MgCo6Si4Ge2 (space group P3m1) (+1% biaxial strain in the (0001) plane) was studied in r²SCAN, where its atomic volume equals 12 Å³/atom.

Within SevenNet-l3i5 (machine-learned potential), TiSe (space group No. 194) (-2.4% equibiaxial strain in (0001)) is found to have an atomic volume of 17 Å³/atom. Experimentally, unstrained TiSe (P63/mmc) has a volume of 17.06 Å³/atom (diffraction).

Within PET-OMat-S+D3(BJ) (machine-learned potential), Ga2AlN3 (space group No. 164) is found to have an atomic volume of 9 Å³/atom.

RuCS (space group Pmn21) (-1.2% biaxial strain in the (100) plane) was studied in GGA-PBE, where its atomic volume equals 12 Å³/atom.

GaInO3 (space group No. 8) (+1% uniaxial strain parallel to [010]) was studied in PET-MAD-S 1.6 (machine-learned potential), where its atomic volume equals 12 Å³/atom. Experimentally, unstrained GaInO3 (P63/mmc) has a volume of 11.42 Å³/atom (diffraction).

ordered Si1.5Ge0.5C (space group No. 8) was studied in GGA-PBEsol, where its atomic volume equals 14 Å³/atom.

β-Ga2O3 (space group C2/m) was studied in GFN1-xTB (tight binding), where its atomic volume equals 11 Å³/atom. When it is measured, the volume is 10.44 Å³/atom (273 K, diffraction).

Within MEAM (force field), gamma AlTi (P = 1.5 GPa) is found to have an atomic volume of 16 Å³/atom.

Within GFN1-xTB (tight binding), ordered Sn0.125Ge0.125Si0.75 (space group No. 111) (P = 3 GPa) is found to have an atomic volume of 23 Å³/atom.

cubic perovskite CsCdF3 (space group Pm-3m) was studied in PET-MAD-S 1.6 (machine-learned potential), where its atomic volume equals 18 Å³/atom.

Within MEAM (force field), Ni5CoMn2 (space group No. 47) is found to have an atomic volume of 11 Å³/atom.

Within MACE-MPA-0 (machine-learned potential), LuCaBaAsO6 (space group No. 129) is found to have an atomic volume of 13 Å³/atom.

NbSi7C8 (space group No. 8) was studied in SevenNet-0 (machine-learned potential), where its atomic volume equals 11 Å³/atom.

ZrS2 (space group No. 164) (P = 3 GPa) was studied in LDA, where its atomic volume equals 20 Å³/atom.

Within GGA-PBEsol, Sc2Y3BN6 (space group No. 10) is found to have an atomic volume of 12 Å³/atom.

AlCuNiRu (space group No. 99) (-1% uniaxial strain parallel to [001]) was studied in WC, where its atomic volume equals 12 Å³/atom.